Calculated properties

At the HSE06 level, Mg2O5Te (Cmcm) shows a calculated energy gap of 4.2 eV. According to r2SCAN, B4C4Nb7 (001) (Immm) has a surface energy σ of 1.5 J m⁻². According to r2SCAN, CuLaS3Sr (Pnma) has a V/N of 22 A^3/atom. According to r2SCAN, zinc(II) oxalate (010) (P21/c) has a surface energy σ of 0.2 J m⁻². According to r2SCAN+rVV10, zinc indium telluride (I-4) has a formation energy of -0.5 eV/atom. At the the study of a defect (r2SCAN, against HSE06's band edges) level, H(i) in ordered ZnSiAs0.5P1.5 (C2) shows a defect formation energy for a midgap Fermi level, minimized over the allowed atomic chemical potentials of 1.74 eV. At the r2SCAN level, Dy4Se7 (Pban) (remark: 4f moments left out; the magnetic order is undecided) shows a maximum local magnetic moment of 0.20 Bohr magnetons, a spontaneous magnetization of 0.02 T, an abs(P(EF)) of 23 % and an energy of the lowest non-ferromagnetic order relative to the ferromagnetic state of -2 meV per magnetic atom. According to r2SCAN+rVV10, BrFGe (Pnma) has a formation energy of -1.3 eV/atom. According to r2SCAN+rVV10, MgNa6O24P4Si2Zr3 (P1) has a calculated minimum direct energy gap of 4.91 eV. At the r2SCAN level, CoFe4O8Zn (F-43m) shows a V/N of 11 A^3/atom. According to r2SCAN, NSc3Tl (Pm-3m) has a calculated energy gap of 0.0 eV. At the r2SCAN+rVV10 level, Mo2O6V (P42/mnm) shows a formation energy of -2.3 eV/atom. According to r2SCAN, HfNZr (10-11) (P3m1) has a surface energy σ of 1.7 J m⁻². According to r2SCAN, Cu3Ti-type Cu3Sn has a shear modulus of 45 GPa and a modulus of elasticity in tension of 121 GPa. In experiments on it, the shear modulus is 46.7 GPa (ultrasonic pulse-echo) and the Young's modulus is 123.2 GPa (ultrasonic pulse-echo). According to r2SCAN+rVV10, AgCuSnTe4Zn (I-4) has a formation energy of -0.2 eV/atom. According to r2SCAN, CGaMn3 (Pm-3m) has a formation energy of -0.2 eV/atom. According to r2SCAN, lithium aluminum disulfide (I-42d) has a formation energy of the most stable exchange antisite pair of 1.88 eV. According to r2SCAN+rVV10, CsS3Sn (P-1) has a density of 3.83 g/cc, a ΔE vs. competing phases of -13 meV per atom and a cohesive energy of 3.55 eV/atom. When CsS3Sn (P-1) is measured, the density is 3.78 g/cm³ (triclinic, single crystal, X-ray density). According to r2SCAN, Ba2O8Si2Ti (201) (P4bm) (remark: may be polar) has a surface energy σ of 1.0 J m⁻². At the r2SCAN+D4 level, Bi2SbSe3 (P-3m1) shows an elongation of the equilibrium crystal shape of 1, an equilibrium crystal shape (ECS) flatness of 3.78, a surface area fraction of the dominant form on the equilibrium crystal shape of 64 %, a mean surface energy of the equilibrium morphology of 0.27 J m⁻², a nanoparticle formation energy (size 5 nm) of -0.276 eV/atom and a sphericity (Wulff construction) of 0.70. According to r2SCAN, Al4CoCu3 (P4/mmm) has a formation energy of -0.3 eV/atom. At the r2SCAN level, Al36IrTi36Zr35 (R-3m) shows a magnetic moment per atom of 0.0 μB/atom. At the r2SCAN level, alpha-barium aluminum pentafluoride shows a density of 4.59 g/cc, a ΔE vs. competing phases of -6 meV per atom and a cohesive energy of 5.50 eV/atom. In experiments on it, the density is 4.53 g/cm³ (α, orthorhombic, powder). According to the study of a defect (r2SCAN+rVV10, against HSE06's band edges), Br(i) in GaGe2Sb (I-42d) has a defect formation energy for a midgap Fermi level, minimized over the allowed atomic chemical potentials of 2.71 eV and a formation energy of the interstitial with the Fermi level at midgap, referenced to the pure element of 1.63 eV.